Within MACE-MPA-0 (machine-learned potential), CoNi3Si4 (space group R3) (+1% biaxial strain in the (0001) plane) is found to have an atomic volume of 11 A^3/atom.
Within GGA-PBEsol, a freestanding sheet of BiSbSeTe2 (ε_biax = +1.5% in plane) is found to have an electron band mass of 0.09 m_e.
RbVCl3 (space group P63/mmc) (+2.25% biaxial strain in the (0001) plane, other dimensions held) was studied in GGA-PBE, where its theoretical bandgap energy equals 0.5 eV.
sodalite-type magnesium oxide was studied in r²SCAN, where its E − E_rocksalt equals 199.5 meV per atom.
Within SevenNet-0 (machine-learned potential), Ni4GeSi (space group P-6m2) is found to have an atomic volume of 11 A^3/atom.
Within AM05, hexagonal Pt6Ge2Si (space group P-6, #174) ((11-20) in-plane biaxial strain of -2.4%, no out-of-plane cell relaxation) is found to have a mean density of states in a window of roughly ±0.2 eV centred on EF of 0.193 states/eV per atom.
Within MACE-MPA-0 (machine-learned potential), cubic BaZrO3 (space group Pm-3m) (+3% biaxial strain in the (001) plane) is found to have an atomic volume of 16 A^3/atom. As measured, unstrained BaZrO3 (Pm-3m) has a volume of 14.73 Å³/atom (diffraction).
Within GGA-PBEsol, orthorhombic Mg3ZnTe4 (space group Cmmm, #65) (uniaxially strained by +3% along [001], zero transverse strain) is found to have a theoretical direct gap Eg,dir of 0.287 eV.